First-principles data

formula  symmetry  system  method  volume [Å³/atom]  experiment
4H-Ag  P63/mmc  started as P63/mmc  SCAN  17  volume 18.04 Å³/atom (diffraction)
InGa$_{2}$AlP$_{4}$  Cm, monoclinic  biaxially strained by +1% in the (010) plane  PET-MAD-S 1.6 (machine-learned potential)  22  -
Cd$_{5}$Zn$_{3}$Se$_{8}$  Cm, monoclinic  -  MACE-MPA-0+D3(BJ) (machine-learned potential)  26  -
In$_{4}$Sb$_{3}$P  P$\bar{4}$3m, cubic  -  DFT-LDA  31  -
ZrTa5CN5  P3m1  -  PET-MAD-S 1.6 (machine-learned potential)  11  -
NaYAsBr  R3m  at 6 GPa  r2SCAN meta-GGA  24  -
ZrTiO4  Pmn21  +1.6% biaxial strain in the (010) plane  DFT (PBEsol)  19  -
RuNiCuAl$_{3}$  P4mm, tetragonal  -  PET-OMat-S (machine-learned potential)  13  -